DFT results

Formula  Symmetry  Case  Method  Remark  Magnetic moment [μB/atom]  experiment
Mn1 Pd2 Pt2 Ru3  Pmmm, orthorhombic  constrained to the MnFe3Pt2Pd2 lattice  LDA  -  0.12  -
Mn3Fe5  Cmm2  +6.75% shear strain between [100] and [001]  LDA  -  1.50  -
O3-NaVO2  -  ε_biax = +3% in the (001) plane  PBE  not the ground state  0.50  -
rutile FeF2  -  -  r2SCAN  not the ground state  1.33  FeF2 (amorphous): saturation moment per atom = 1.3 μB (film, approximate; saturated at high field, below 21 K, magnetization)
Ba3 Cr2 O8  R-3m, rhombohedral  -  r2SCAN  -  0.15  -
Ni1 Pt2 V1  P2_1/m, monoclinic  -  PBE  -  0.00  -
Cr1 Cu1 Se1 Te1  P3m1, trigonal  -  PBE  -  0.76  -
BiNiO3  R3c  +4.5% biaxial strain in the (11-20) plane  revPBE  -  0.18  -
Mo1 Se2 Te2 V1  -  sheet, constrained to the WMoSe2Te2 lattice  PBE  -  0.15  -
S6 Sn2 V1  P-3m1, trigonal  -  HSE03  -  0.11  -
Ba2 Fe1 O7 Sn2  P-42_1m, tetragonal  -  PBE+U  -  0.00  -
Cl2 Mn1  Fm-3m, cubic  -  HSE06  not the ground state  1.67  -
Fe1 Te1  F-43m, cubic  -  HSE06  not the ground state  1.73  -
L21 TiCo2Sn  -  at 3 GPa  LAK  -  0.50  TiCo2Sn (Fm-3m) at ambient pressure: saturation moment per atom = 0.5275 μB
Ag1 Ge1 Mn1 O4  P6_222, hexagonal  -  r2SCAN  -  0.19  -
S4 V1 Zr1  P-6m2, hexagonal  ε_biax = -1% in the (0001) plane  r2SCAN  -  0.16  -